DFT results

Crystal  Symmetry  System  Method  Remark  Result  expt.
CaF2-type cobalt disilicide  -  neutral Si monovacancy (V(Si)), 24-atom simulation cell, Si-rich chemical potentials  r²SCAN  doubtful: it includes the strain energy of another functional's geometry  formation energy E_f 2.7 eV  -
aluminum scandium nitride (AlSc2N3)  Immm  (001) face, 18.5 Å thick film  PBE  -  ionization potential (IP) 3.3 eV  -
palladium platinum cobalt oxide (Pd2PtCo3O6)  C2/m  -  PBEsol  -  density of states within about 0.4 eV of the Fermi energy 0.234 states/eV per atom  -
NiAl (nickel monoaluminide)  R-3m  (10-10) face, 6.2 Å thick film  PBEsol  -  work function 4.4 eV  NiAl (Pm-3m): work function = 4.8 eV (single crystal, (110) face)
cadmium mercury zinc selenide (CdHgZnSe3)  Imm2  neutral Hg monovacancy (V(Hg)), 30-site supercell  r2SCAN+rVV10  doubtful: the moment doesn't fit the electron count, so bands are partly filled on this k-mesh  net spin magnetic moment per cell 1.249 μB; largest single-site spin moment (m_max) 0.133 μB  -
iron nickel phosphide (FeNiP4)  P2/m  -  PBEsol  -  cell length a 4.772 Å; lattice parameter b 2.927 Å; lattice parameter c 5.534 Å; crystal density 5.122 g cm⁻³; avg. NN distance rNN 2.208 Å; interaxial angle β in the conventional cell 90.09 °  -
intermetallic NiCu2Al4  R3m  neutral Ni on the Al site (Ni(Al)) (site 2 of 4), 28-atom host supercell, chemical potentials taken from the elemental phases  PBE  -  formation energy E_f -0.8 eV  -
TiCoGe  P-62m  -  PBEsol  doubtful: it includes the strain energy of another functional's geometry  ΔEf -0.7 eV/atom  -
zincblende aluminium arsenide  -  Cd replacing Al (Cd(Al)), 1 of 27 replaced  AM05  -  calculated maximum bandgap in the neighbourhood of the Fermi energy 1.416 eV; calculated energy gap between occupied and unoccupied states 0.000 eV  undoped AlAs (F-43m): band gap = 2.2 eV (0 K)
monoclinic ZrO2  P21/c  -  RPBE  doubtful: it includes the strain energy of another functional's geometry  ΔEf -3.3 eV/atom  formation enthalpy = -1097.5 kJ/mol (baddeleyite, 298.15 K)
Fe2O3 (iron sesquioxide)  R-3c  (0001) face, 8.8 Å thick film  r²SCAN  -  calculated band gap Eg 0.0 eV  bulk Fe2O3 (α): band gap = 2.2 eV (300 K, indirect)
ZrTiO4 (zirconium titanate)  P21  -  PBEsol  -  calculated band gap Eg 2.6 eV  ZrTiO4 (alloy, Pbcn): band gap = 3.65 eV (diffuse reflectance at room temperature)
Cu2InAlO4  P-3m1  -  PBEsol  without LO-TO splitting  top zone-centre optical mode 747 cm^-1  -
sodium lithium aluminum oxide (NaLiAl2O4)  C2221  -  PBEsol  -  ΔEf -2.7 eV/atom  -
Fe9In2GeC3  P-3m1  -  MACE-MPA-0 (machine-learned potential)  -  isotropic aggregate VS 3.486 km s⁻¹; θD^el 514.6 K  -
Mg3Cd3Zn6Se11S  P31m  -  PBE0@PBE  -  calculated band gap Eg 2.7 eV  -